GdIn3 (#221) was studied in RPBE, where its average volume per atom equals 26.6 Å^3/atom. Within HSEsol, monoclinic lanthanum dititanate is found to have an average volume per atom of 12.3 Å^3/atom. When La2Ti2O7 (P21) is measured, the volume is 12.65 Å³/atom (diffraction). Ba2GdNbO6 (I4/m) was studied in PBE, where its average volume per atom equals 15.6 Å^3/atom. As measured, it has a volume of 15.33 Å³/atom (diffraction). hexaindium heptasulfide (#11) was studied in vdW-DF-cx, where its average volume per atom equals 22.7 Å^3/atom. In experiments on it, the volume is 22.86 Å³/atom (diffraction).